Computed values

DFT-r2SCAN run on Mg₄Zn₃O₇ in R3̄m, #166, +2.4% biaxial strain parallel to (0001) finished: lattice constant a = 3.065 Å, unit-cell parameter c = 50.67 Å, density ρ = 4.900 g/cm³, average nearest-neighbor distance = 2.137 Å, shortest Mg nearest-neighbour distance = 2.123 Å, maximum distance from Mg to its first-shell neighbors = 2.139 Å
PET-OMat-S+D3(BJ) (machine-learned potential) run on Cs₂SnZnBr₆ in I4/m, #87 finished: enthalpy of formation = -1.48 eV atom⁻¹
DFT-PBE run on Ti₅SiN₈ in F4̄3m, #216 finished: cell volume per atom = 10.5 Å³/atom
MACE-MPA-0+D3(BJ) (machine-learned potential) run on P-AuBr, uniaxial strain ε = -4.5% along [100] finished: min. optical phonon freq. at Γ (imag. as negative) = 20.36 1/cm
DFT-PBE run on Ge₂ScSb₃Te₄Se₄ in Cm, #8 (remark: doubtful: it includes the strain energy of another functional's geometry) finished: enthalpy of formation = -0.26 eV atom⁻¹
SevenNet-0 (machine-learned potential) run on LaYSc₂O₆ in Cm, #8, biaxially strained by +2% in the (001) plane, cell otherwise fixed finished: E(ε) − E(0) = 7.229 meV per atom, average in-plane stress (σxx + σyy)/2 (tensile > 0) = 4.050 GPa
PW91 run on cubic BaTiO₃ in Pm3̄m, #221, +1.2% biaxial strain parallel to (001) finished: conduction-band effective mass = 0.63 mₑ [experimental value: BaTiO3 (P4mm): electron mass = 6.5 m_e (n-type)]
optB86b-vdW run on Ru₂CuAl₆ in C2/m, #12, P = 5 GPa finished: density of states N(E) averaged over approximately EF ± 0.2 eV = 0.211 states/eV per atom
rev-vdW-DF2 run on WTaSTe3 in P3m1 finished: density of states N(E) averaged over approximately EF ± 0.2 eV = 0.741 states/eV per atom
PET-MAD-S 1.6 (machine-learned potential) run on B5N3P2 in R3m finished: enthalpy of formation = -0.52 eV atom⁻¹
DFT-r2SCAN run on In3Al3N4P2 in P3m1, at 3 GPa finished: cell volume per atom = 15.6 Å³/atom
DFT (LDA) run on Co₃S₄ in Fd3̄m, #227 finished: enthalpy of formation = -0.72 eV atom⁻¹ [experimental value: formation enthalpy = -359.2 kJ/mol (298 K)]
DFT-r2SCAN run on VWSe2S2 in P3m1 finished: theoretical VBM–CBM gap = 0.00 eV
DFT-PBEsol run on InAl₃N₄ in P3m1, #156 finished: mh* (harmonic average over directions) = 0.783 mₑ
DFT (LDA) run on Hf₂TiSe₆ in P3̄m1, #164, biaxially strained by +2.4% in the (112̄0) plane, cell otherwise fixed (remark: doubtful) finished: density of states N(E) averaged over approximately EF ± 0.2 eV = 0.149 states/eV per atom
EAM (force field) run on CoCu in P6̄m2, #187 finished: cell volume per atom = 11.5 Å³/atom
DFT-r2SCAN run on ZrTiWSi₆ in P2, #3 finished: cell volume per atom = 14.6 Å³/atom
DFT-r2SCAN run on Ba2SnNbO6 in P4/mmm (remark: doubtful) finished: density of states N(E) averaged over approximately EF ± 0.2 eV = 0.236 states/eV per atom
PET-OMat-S (machine-learned potential) run on BaCaNI in Pmm2, #25 finished: cell volume per atom = 34.6 Å³/atom
DFT-PBE run on Ga₃PAs₂ in I4̄m2, #119 finished: min. optical phonon freq. at Γ (imag. as negative) = 72.90 1/cm
DFT-PBE run on wurtzite MgTe finished: lattice constant a = 4.607 Å, unit-cell parameter c = 7.499 Å, density ρ = 3.660 g/cm³, average nearest-neighbor distance = 2.817 Å, shortest Mg nearest-neighbour distance = 2.817 Å, maximum distance from Mg to its first-shell neighbors = 2.822 Å [experimental value: a = 4.53, c = 7.36 Å (wurtzite (B4)), density = 3.85 g/cm³ (wurtzite)]
DFT-PBEsol run on 3C-SiC in F4̄3m, #216, biaxially strained by +1.5% in the (001) plane, cell otherwise fixed (remark: without LO-TO splitting) finished: ω_max(Γ) = 761 1/cm [experimental value: unstrained SiC (3C (zinc blende), F-43m): highest zone-centre phonon = 797.5 cm⁻¹ (292 K, FTIR reflectance)]
DFT (LDA) run on Pb2BiNbO6 in P4/mmm finished: density of states N(E) averaged over approximately EF ± 0.2 eV = 0.178 states/eV per atom
PW91 run on LaYO₃ in R3̄c, #167 finished: mh* (harmonic average over directions) = 0.928 mₑ